Calculated properties

TmZnSn₂ in P4/nmm (compare: mixture) was studied in RPBE against the same mixture relaxed again, where its RPBE formation energy with respect to the mixture of competing phases equals 3 meV atom⁻¹.
SrCa₄O₅ in C2/m was studied in r2SCANh, where its magnetic moment equals 0.00 Bohr magnetons per atom.
V₂WO₆ in P4₂/mnm was studied in DFT-r2SCAN, where its magnetic moment equals 0.00 Bohr magnetons per atom.
Within strained cells' stresses (r2SCAN+rVV10), CuZn₂AlS₄ in I4̄2m (temperature: 300, carriers: electrons, doping: 19) is found to have a longitudinal elastic modulus (AMSET input) of 135 GPa.
MgZn3Se4 in I-42m was studied in DD-r2SCANH with spin-orbit coupling, where its calculated bandgap energy equals 3.13 eV.
Within DFT-r2SCAN, CrCo₂ in Cmcm is found to have a largest local moment of 1.95 μ_B, a saturation magnetisation μ_0M_s of 0.00 T and an absolute DOS spin polarization at EF of 0.00 %.
Sc₂MgGe₂ in P4/mbm was studied in DFT-r2SCAN, where its magnetic moment equals 0.00 Bohr magnetons per atom.
Sr₂HoMoO₆ in P2₁/c was studied in DFT-HSE06 (remark: 4f levels left out), where its calculated direct band gap equals 1.44 eV.
rock-salt CaTe in Fm-3m (no spin) was studied in DFT-r2SCAN, where its calculated bandgap energy equals 1.96 eV. When CaTe (Fm-3m) is measured, the optical gap is 4.1 eV.
RbCeTe₂ in R3̄m was studied in r2SCAN+rVV10, where its calculated bandgap energy equals 1.01 eV.
AlS in R3̄m was studied in DFT-r2SCAN, where its me* equals 0.45 m_e.
Ti₃Ga₂N in P4₁32 was studied in anisotropic Eliashberg theory in r2SCAN, where its r2SCAN superconducting critical temperature from the anisotropic Eliashberg equations equals 0.5 K.
Within r2SCAN+rVV10, Pb6Se5 in C2/m is found to have a B0 of 41 GPa.
TaPt in Pmma was studied in DFT-PBEsol, where its magnetic moment equals 0.00 Bohr magnetons per atom.
Within DFT-r2SCAN, ThCo₂Ge₂ in I4/mmm is found to have a volume of 16.7 Å^3/atom.
TiMoS₃ in P2₁/m was studied in DFT-r2SCAN, where its phonon-limited resistivity at 300 K along the most conductive direction (r2SCAN, with any spin-orbit correction) equals 86.04 micro-ohm cm.
In₃Te₂Se₂ in C2/m was studied in DFT-PBEsol, where its magnetic moment equals 0.00 Bohr magnetons per atom.
Within r2SCAN+rVV10, the (010) surface of La2Te5 in Cmcm is found to have a surface energy of 0.18 J/m^2.
Cu₂MgSiTe₄ in I4̄2m was studied in DFT-r2SCAN, where its density equals 5.15 g/cc, its energy relative to the most stable decomposition products equals 24 meV atom⁻¹ and its cohesive energy equals 3.25 eV/atom.
Within DFT-r2SCAN, HfZrTc₂ in Fm3̄m is found to have a volume of 17.4 Å^3/atom.
Within DFT-r2SCAN, Ti₃W₁₃ in Amm2 is found to have a shear modulus of 120 GPa and a modulus of elasticity in tension of 315 GPa.
Within MPB, on r2SCAN with the gap of HSE06, YInO₃ in Ibca is found to have a smallest distance between the centers of two waveguides for 450 nm light of 847 nm.
Zr₂SnO₆ in P3̄1m was studied in DFT-r2SCAN, where its B0 equals 201 GPa.
Within r2SCAN+rVV10, a (110)-oriented CaAc₂Ge₂ surface in P4/mbm is found to have a work function Φ of 2.71 eV.